## Nb5B6 [Cmmm], (111) surface plane
r2SCAN results
work function: 4.2 eV

## LiCN [Pnma]
AFQMC on cohesion (against r2SCAN) results
correction by AFQMC to the cohesive energy: 0.09 eV per atom

## Cu3VSe2S2 [Cmm2]
r2SCAN results
calculated band gap: 1.0 eV

## CsCl-type TiCo
OFR2 results
calculated band gap: 0.0 eV
lab value: band gap = 0 eV (a metal, no gap)

## antiperovskite Sr3SbN
r2SCAN+rVV10 results
density: 4.81 g/cm³
energy above competing phases: -105 meV/atom
cohesive energy: 3.85 eV/atom

## Cd3TeS2 [Fdd2]
GW (G₀W₀@r2SCAN) results
calculated band gap: 1.9 eV

## In2AlP3 [I-4m2]
AFQMC on the volume (with the RPA's size correction) results
bulk modulus by AFQMC: 81.1 GPa
volume by AFQMC: 23.53 Å³ per atom
correction by AFQMC to the volume: -1.4 %

## Ti10Sn3Sb3 [P-62m]
r2SCAN results
density: 6.59 g/cm³
energy above competing phases: 18 meV/atom
cohesive energy: 4.49 eV/atom
states at Fermi level: 0.53 per eV per atom

## BaSm2CoO5 [Immm]
PBEsol+DMFT at 600 K, paramagnetic results
remark: 4f moments left out; 4f levels left out
largest instantaneous local moment along one axis by DMFT: 2.87 μB
paramagnet's largest lasting local moment along one axis by DMFT: 2.83 μB
gap of the paramagnet by DMFT: 2.03 eV

## Co2Pd3 [R-3m]
r2SCAN results
magnetic moment: 1.0 μB/atom

## TaRhGe [Pnma], (101) surface plane
r2SCAN results
work function: 4.4 eV

## Mg2SiSe4 [Pnma], compare: mixture
RPBE results
volume in RPBE: 24.95 Å³ per atom
formation energy in RPBE: -0.867 eV per atom

## LaIr2O6 [P-31m], (10-11) surface
r2SCAN results
surface energy: 1.1 J/m2

## Si-wadeite (K2Si4O9)
r2SCAN results
volume: 12 Å³/atom
lab value: volume = 12.00 Å³/atom (diffraction)

## Sr3Al2O6 [I4/mmm]
r2SCAN+rVV10 results
density: 4.88 g/cm³
energy above competing phases: 26 meV/atom
cohesive energy: 6.00 eV/atom

## Ba2ZnTeO6 [Fm-3m]
r2SCAN results
bulk modulus: 133 GPa
lab value: Ba2ZnTeO6 (12-layer polytype, R-3m): bulk modulus = 108 GPa (powder, synchrotron X-ray diffraction in a diamond anvil cell with neon)

## Ca2TaMoO6 [P2_1/c], double counting: following, bands: r2scan, kelvin: 600
r2SCAN+DMFT at 600 K, paramagnetic results
gap of the paramagnet by DMFT: 1.8 eV
paramagnet's largest lasting local moment along one axis by DMFT: 2.73 μB
largest instantaneous local moment along one axis by DMFT: 2.90 μB

## MnCu4In [P6_3mc]
r2SCAN results
volume: 14 Å³/atom

## Pt12Si5 [I4/m], (211) surface plane
r2SCAN results
surface energy: 1.4 J/m2

## MgHg2CdTe4 [I-42m], (001) surface plane
r2SCAN+rVV10 results
surface energy: 0.2 J/m2

## LuFe4B [P6/mmm]
r2SCAN results
bulk modulus: 161 GPa

## Li2SnGeS4 [I-42m], (111) surface
r2SCAN results
surface energy: 0.4 J/m2

## AlAsO4 [I-4]
r2SCAN+rVV10 results
shear modulus: 18 GPa
Young's modulus: 44 GPa

## B2 ScAl
PBEsol results
magnetic moment: 0.0 μB/atom